Calculated properties

[LDA] AlInGa2S4Se2 (P1): reciprocal of the direction-averaged inverse hole effective mass = 0.857 m_0
[r2SCAN] SrH2CaO2BrCl (Cm) (remark: without LO-TO splitting): highest phonon wavenumber at q = 0 (without LO–TO splitting) = 3813 1/cm
[PBEsol] LaCoSi2 (Cmcm): formation energy from the elements = -0.78 eV/atom
[HSE06+BSE] K2YO6I (Fm-3m), ε_biax = +2% in the (001) plane: binding energy Eb of the lowest-energy direct exciton = 1.272 eV, index of refraction at 589 nm (excitons included) = 1.931
[LDA] CuGaC4P4 (P-43m): formation energy from the elements = 1.31 eV/atom
[PBEsol] BaSr2Ca2Te5 (C2/m) (remark: doubtful): me* = 0.35 m_0
[LDA] FrRbK2OI2 (I4mm) (remark: doubtful): mean electronic dielectric constant ε∞ = 3.218, zero-frequency electronic refractive index (directional average) = 1.794
[MACE-MPA-0 (machine-learned potential)] Al2In2GaN5 (R-3m): modulus of rigidity (Hill average) = 107.6 GPa, E_VRH = 275.1 GPa, elastic constant C11 = 376.1 GPa, elastic constant C12 = 154.8 GPa, elastic constant C13 = 96.48 GPa, elastic constant C33 = 415.5 GPa
[r2SCANh] wurtzite beryllium oxide, strained +1.8% in shear between [0001] and [1-100]: calculated energy gap = 9.41 eV [measured: unstrained BeO (wurtzite, P63mc): band gap = 10.6 eV]
[r2SCAN] AlRuAs (P4/nmm), keeping the MgRuAs lattice: ρ × λ parallel to the c axis = 27.34 10⁻¹⁶ Ω m²
[HSE06] NbAl2 (P6/mmm): mean atomic volume = 16.1 Å³ per atom
[r2SCAN] K2SeS (P63mc), ε_biax = +4.5% in the (0001) plane: strain perpendicular to the (0001) plane = -3.464 %
[vdW-DF2] LiAgF2 (R-3m): calculated energy gap = 1.86 eV
[r2SCAN] half-Heusler NbIrGe (F-43m): formation energy from the elements = -0.75 eV/atom
[r2SCAN] SrMg2Ti2O7 (Imm2), at 4 GPa: lowest Γ-point phonon frequency excluding acoustic modes (imaginary reported as negative) = -119.4 1/cm, mean electronic dielectric constant ε∞ = 4.678, zero-frequency electronic refractive index (directional average) = 2.163
[r2SCAN] RuAu3 (Pm-3m) (remark: without LO-TO splitting): highest phonon wavenumber at q = 0 (without LO–TO splitting) = 164 1/cm
[r2SCAN] Y2HfC3 (I4/mmm): bulk resistivity at room temperature = 17.8 μΩ cm
[PBEsol+D3] B4NAs2Sb (I-42m), at 0.5 GPa: calculated energy gap = 1.13 eV
[SCAN] TaVIr2O8 (Immm): calculated energy gap = 0.00 eV
[LDA] 2H-silicon carbide, ε_biax = +2.4% in the (11-20) plane: mean electronic dielectric constant ε∞ = 7.201, zero-frequency electronic refractive index (directional average) = 2.683 [measured: unstrained SiC (2H, P63mc): electronic permittivity = 6.84 (along c), refractive index = 2.6686 (at 500 nm)]
[PET-OMAD-S (machine-learned potential)] Mg4Cu3AgSb4 (P-43m): transverse wave speed cT in a polycrystalline solid = 2.296 km/s, Debye temperature from elastic constants = 279.8 K
[r2SCAN] zincblende SiGe, at 1.5 GPa: Poisson's ratio (Voigt–Reuss–Hill average) = 0.212, longitudinal sound speed in the polycrystalline material = 6.689 km/s, transverse wave speed cT in a polycrystalline solid = 4.045 km/s, Debye temperature from elastic constants = 483.0 K
[PBEsol] Ir4P4Te3S (R3), -1.5% biaxial strain in the (0001) plane (remark: without LO-TO splitting): highest phonon wavenumber at q = 0 (without LO–TO splitting) = 420 1/cm
[SevenNet-l3i5 (machine-learned potential)] FeIr7 (Fm-3m), at 10 GPa (remark: not the ground state): mean atomic volume = 13.8 Å³ per atom